Calculated properties

When cubic GdB6 (Pm-3m) is calculated with DFT-PBEsol (remark: doubtful), the density of states N(E) averaged over approximately EF ± 0.2 eV is 0.277 states/eV per atom and the spin polarization near EF is -67.61 %.
We ran DFT-PBE on hexagonal In2Co2AgAu (P-6m2) (remark: not the ground state; doubtful) and found that its density of states N(E) averaged over approximately EF ± 0.2 eV is 0.887 states/eV per atom.
When gamma-CuTi-type AgZr is calculated with DFT (LDA), the density of states N(E) averaged over approximately EF ± 0.2 eV is 0.575 states/eV per atom and the mean Fermi speed is 4.904 10⁵ m/s.
We ran rev-vdW-DF2 on trigonal Ge2SbInO5 (P3m1) and found that its density of states N(E) averaged over approximately EF ± 0.2 eV is 0.322 states/eV per atom.
We ran DFT-PBEsol on NbZrO4 (P4/mmm) (+2.4% uniaxial strain along [110]) and found that its density of states N(E) averaged over approximately EF ± 0.2 eV is 0.709 states/eV per atom, its elastic strain energy is 7.682 meV/atom and its σ_uniaxial (tensile > 0) is 10.01 GPa.
When Zn (Fmmm) is calculated with optB88-vdW, the density of states N(E) averaged over approximately EF ± 0.2 eV is 0.255 states/eV per atom, the GH is 15.50 GPa, the isotropic Young's modulus in the Voigt–Reuss–Hill (VRH) scheme is 42.61 GPa, the Poisson's ratio (Voigt–Reuss–Hill average) is 0.375, the aggregate compressional wave velocity VP is 3.383 km s⁻¹ and the isotropic aggregate VS is 1.514 km s⁻¹. Experiment gives Zn (P63/mmc) a shear modulus of 40.1 GPa (single crystal, Hill average of measured single-crystal constants), a longitudinal speed of sound of 4170 m/s (298 K, rolled) and a transverse speed of sound of 2.4 km/s (isotropic). Experiment gives Zn (hcp, P63/mmc) a Young's modulus of 104.5 GPa and a Poisson's ratio of 0.25.
When monoclinic RuNi2WSi4 (Pm) (external pressure of 6 GPa) is calculated with DFT-PBEsol, the density of states N(E) averaged over approximately EF ± 0.2 eV is 0.368 states/eV per atom.
When monoclinic Ni3Pt (C2/m) (uniaxial strain ε = +1% along [001]) is calculated with DFT-r2SCAN, the density of states N(E) averaged over approximately EF ± 0.2 eV is 1.108 states/eV per atom, the spin polarization near EF is -73.90 % and the max. atomic spin moment ms is 0.914 μ_B.
We ran PBE+D3(BJ) on TaAsCl (R3m) and found that its density of states N(E) averaged over approximately EF ± 0.2 eV is 0.519 states/eV per atom and its mean Fermi speed is 3.743 10⁵ m/s.
We ran PW91 on W (P63/mmc) and found that its density of states N(E) averaged over approximately EF ± 0.2 eV is 1.012 states/eV per atom.
When cubic Pd (Im-3m) is calculated with PBE+rVV10L, the density of states N(E) averaged over approximately EF ± 0.2 eV is 1.312 states/eV per atom and the mean Fermi speed is 4.664 10⁵ m/s.
When orthorhombic Zr3NbN4 (Cmmm) is calculated with RPBE, the density of states N(E) averaged over approximately EF ± 0.2 eV is 0.395 states/eV per atom.
When monoclinic Ti5C2N3 (C2/m) (biaxially strained by +1.5% in the (001) plane) is calculated with DFT-PBEsol, the density of states N(E) averaged over approximately EF ± 0.2 eV is 0.347 states/eV per atom, the elastic strain energy is 7.775 meV/atom and the average in-plane stress (tensile positive) is 9.194 GPa.
We ran DFT-PBE on trigonal SbTaAs2Cl2 (P3m1) (external pressure of 8 GPa) and found that its density of states N(E) averaged over approximately EF ± 0.2 eV is 0.509 states/eV per atom.
When cubic ZnAgMgGe (F-43m) is calculated with optB88-vdW, the density of states N(E) averaged over approximately EF ± 0.2 eV is 0.454 states/eV per atom and the mean Fermi speed is 9.869 10⁵ m/s.
We ran PBE+D3(BJ) on HfMoS4 (C2/m) and found that its density of states N(E) averaged over approximately EF ± 0.2 eV is 0.566 states/eV per atom.